{"compound": "cubic Mg4Pt7Ga6", "space_group": "Im-3m, no. 229", "system": "(321) face", "method": "r2SCAN meta-GGA", "surface energy σ [J/m^2]": 1.4}
{"compound": "triclinic Li4Al2Ti5Nb4O25", "space_group": "P1, no. 1", "method": "HSE06 hybrid DFT", "calculated energy gap [eV]": 4.0}
{"compound": "trigonal ScAl9N10", "space_group": "P3m1, no. 156", "method": "r2SCAN meta-GGA", "static dielectric constant": 10}
{"compound": "YZrFe4", "space_group": "F-43m", "method": "r2SCAN meta-GGA", "magnetic moment [μB/atom]": 1.2}
{"compound": "tetragonal HfTi2TaN4", "space_group": "I4/mmm, no. 139", "method": "linear response in r2SCAN", "EPC constant λ": 1.69}
{"compound": "Ag3Au3Ge4Si6P12", "space_group": "R3m", "system": "temperature: 900, bands: hse06, carriers: holes, doping: 19", "method": "strained cells' levels (r2SCAN, without spin-orbit coupling)", "valence-band deformation potential [eV]": 2.7}
{"compound": "tetragonal Bi2O3", "space_group": "P-421c, no. 114", "method": "a fit to the RPA's screening (on r2SCAN's bands)", "inverse screening length [Å⁻¹]": 1.29}
{"compound": "orthorhombic CaPt3O6", "space_group": "Cmmm, no. 65", "method": "r2SCAN meta-GGA", "mean linear thermal expansion coefficient at 300 K within the full quasi-harmonic approximation (r2SCAN) [ppm/°C]": 5.3, "proportion of the positive part of the thermal expansion coefficient α at 300 K cancelled by phonons with Grüneisen parameter γ < 0, from the r2SCAN functional [%]": 2, "phonon thermal conductivity divided by linear expansion coefficient at 300 K from r2SCAN [MW/m]": 8.23}
{"compound": "MnV5O12", "space_group": "P2/c", "method": "r2SCAN+U", "density ρ [g/cm3]": 4.63, "decomposition energy (negative if stable) [meV per atom]": 14}
{"compound": "cubic Sr8Ni7H24", "space_group": "Pm-3m, no. 221", "method": "r2SCAN meta-GGA", "formation energy [eV atom⁻¹]": -0.5}
{"compound": "tetragonal GaP", "space_group": "P42/mnm, no. 136", "method": "TASK", "calculated difference between the minimum direct gap and the fundamental gap with the TASK functional [eV]": 0.19}
{"compound": "orthorhombic Ta3W2Sb", "space_group": "Pmm2, no. 25", "method": "r2SCAN+rVV10", "G [GPa]": 103, "modulus of elasticity [GPa]": 269}
{"compound": "FePd2Be15", "space_group": "P3m1", "system": "(0001) surface", "method": "DFT (PBEsol)", "surface energy σ [J/m^2]": 2.1}
{"compound": "orthorhombic MnFeB4", "space_group": "Pmc21, no. 26", "method": "r2SCAN meta-GGA", "formation energy [eV atom⁻¹]": -0.1}
{"compound": "hexagonal Nb4BAs3", "space_group": "P63/mmc, no. 194", "system": "spin-orbit: if heavy", "method": "anisotropic Eliashberg theory in r2SCAN", "T_c (anisotropic Eliashberg, r2SCAN, any SOC correction included) [K]": 0.0}
{"compound": "V3B2", "space_group": "P4/mbm", "method": "r2SCAN meta-GGA", "mean atomic volume [Å3/atom]": 10, "expt.": "volume 10.02 Å³/atom (diffraction)"}
{"compound": "rhombohedral Bi4CuSnIr7Se11", "space_group": "R3, no. 146", "system": "(11-20) face", "method": "r2SCAN+rVV10", "remark": "may be polar", "surface energy σ [J/m^2]": 1.2}
{"compound": "hexagonal Mg3Se2S", "space_group": "P63/mmc, no. 194", "method": "HSE06 hybrid DFT", "HSE06 conduction-band complexity factor": 3.6, "smallest principal electron effective mass (HSE06) [m_0]": 0.35, "effective mass m* of electrons along the axis of largest mass from the HSE06 hybrid functional [m_0]": 0.78, "smallest HSE06-calculated vertical energy difference between the electron band and the next band near the CB edge [eV]": 0.11, "assured electron complexity factor (HSE06)": 3.6, "assured DOS mass m_d* for electrons from HSE06 [m_0]": 1.00}
{"compound": "monoclinic MnSiO3", "space_group": "P21/c, no. 14", "method": "r2SCAN+U", "highest magnetic moment on any atom [Bohr magnetons]": 4.23, "saturation magnetization [T]": 0.00, "energy advantage of parallel spin alignment over the best alternative arrangement [meV per magnetic atom]": -15}
{"compound": "RaLa4Si3O13", "space_group": "P63", "method": "r2SCAN meta-GGA", "bulk elastic modulus [GPa]": 119}
{"compound": "Sn3Si2O(PO4)6", "space_group": "R-3", "method": "r2SCAN meta-GGA", "bulk elastic modulus [GPa]": 62}
{"compound": "rhombohedral CaIrAl4As2", "space_group": "R-3m, no. 166", "method": "r2SCAN meta-GGA", "mean atomic volume [Å3/atom]": 20}
{"compound": "hexagonal ThOs2", "space_group": "P63/mmc, no. 194", "method": "r2SCAN, from the Fermi surface", "⟨ω_p⟩ [eV]": 3.53}
{"compound": "O3-NaScO2", "method": "HSE06 hybrid DFT", "calculated energy gap [eV]": 5.9}
{"compound": "tetragonal BeBr2", "space_group": "P42/nmc, no. 137", "method": "r2SCAN+rVV10", "G [GPa]": 15, "modulus of elasticity [GPa]": 38}
{"compound": "tetragonal LiAl7", "space_group": "P4/mmm, no. 123", "method": "isotropic Eliashberg theory in r2SCAN", "isotropic Eliashberg T_c (r2SCAN, SOC-corrected where applicable) [K]": 0.7}
{"compound": "cubic Li2AgAu", "space_group": "Fm-3m, no. 225", "method": "DFT (PBEsol)", "bulk elastic modulus [GPa]": 61}
{"compound": "monoclinic MgTe9", "space_group": "C2, no. 5", "system": "temperature: 600, bands: hse06, carriers: holes, doping: 19", "method": "AMSET without the carriers' screening of phonons (r2SCAN's bands fitted to HSE06's, with spin-orbit coupling)", "p-type carrier mobility at 600 K computed with AMSET [cm²/Vs]": 34, "AMSET hole mobility along the second-best axis at 600 K [cm²/Vs]": 42, "fraction of hole scattering due to polar phonons in the pure crystal at 600 K [%]": 88, "intrinsic hole–polar-phonon scattering rate at 600 K [per ps]": 55.3, "hole drift mobility μ computed using AMSET at a carrier density of 10¹⁹ cm⁻³ and 600 K [cm²/Vs]": 31, "hole conductivity σ_p from AMSET (10¹⁹ holes/cm³, 600 K) [S/cm]": 49}
{"compound": "monoclinic WO2(SeO3)", "space_group": "P21/m, no. 11", "method": "r2SCAN+D4", "density ρ [g/cm3]": 5.83, "decomposition energy (negative if stable) [meV per atom]": 37}
{"compound": "TiGe7O16", "space_group": "P2", "method": "HSE06 hybrid DFT", "κ_L along the highest-κ_L direction (BTE, HSE06, 300 K) [W/m·K]": 21.12}
{"compound": "hexagonal Mg2Sn3O8", "space_group": "P63mc, no. 186", "method": "HSE06 hybrid DFT", "calculated energy gap [eV]": 4.0}
{"compound": "trigonal HgTe4", "space_group": "P3121, no. 152", "system": "temperature: 300, bands: hse06, carriers: electrons, doping: 19", "method": "strained cells' stresses (r2SCAN+rVV10)", "longitudinal modulus used as AMSET input [GPa]": 44}